Computed values

Formula & Space group & System & Theory & Volume per atom [Å³/atom] & experimental value \\
\hline
CrLaCl2F4 & I4/mmm, #139 & collinear AFM, moments changing sign from one (001) plane to the next & DFT (PBEsol) & 22.4 & - \\
Fr2PtF6 & Fm-3m & - & r2SCAN meta-GGA & 21.6 & - \\
TiO2 & P6_222, #180 & initialized in the P6222 phase & DFT-LDA & 19.1 & TiO2 (P42/mnm): volume 10.40 Å³/atom (diffraction) \\
Ni2In-type Mn2Sn & P63/mmc & spins alternating (11-20) planes & r2SCAN meta-GGA & 17.7 & Mn2Sn (P63/mmc): volume 15.48 Å³/atom (diffraction) \\